{"formula": "rhombohedral In2Ga3P4Sb", "sg": "R3m, no. 160", "case": "under biaxial strain of +1.6% in the (0001) plane", "xc": "HSE06", "calculated minimum direct band gap [eV]": 0.330, "strain energy [meV atom⁻¹]": 5.795, "mean in-plane normal stress in the tension-positive convention [GPa]": 2.346}
{"formula": "germanium (Ge)", "xc": "HSE06", "calculated minimum direct band gap [eV]": 0.773}
{"formula": "monoclinic CsRb2NbSe3Te", "sg": "Cm, no. 8", "case": "+2% [010] uniaxial strain", "xc": "HSE06", "calculated minimum direct band gap [eV]": 2.626}
{"formula": "post-perovskite magnesium metagermanate", "case": "+2.25% [010] uniaxial strain", "xc": "r²SCAN50", "calculated minimum direct band gap [eV]": 8.211, "expt.": "unstrained MgGeO3 (Pbca): optical gap = 5.68 eV (polycrystal, 295 K, diffuse reflectance)"}
{"formula": "orthorhombic AcBr2I", "sg": "Cmcm, no. 63", "case": "+2% [010] uniaxial strain", "xc": "PBEsol", "calculated minimum direct band gap [eV]": 2.864}
{"formula": "monoclinic RbAg2AuS2", "sg": "C2/m, no. 12", "xc": "WC", "calculated minimum direct band gap [eV]": 1.965}
{"formula": "trigonal RbPdO6Br", "sg": "P312, no. 149", "xc": "HSE06", "calculated minimum direct band gap [eV]": 3.220}
{"formula": "Ge4SSeTe2", "sg": "R-3m", "xc": "B3LYP+SOC", "calculated minimum direct band gap [eV]": 1.191}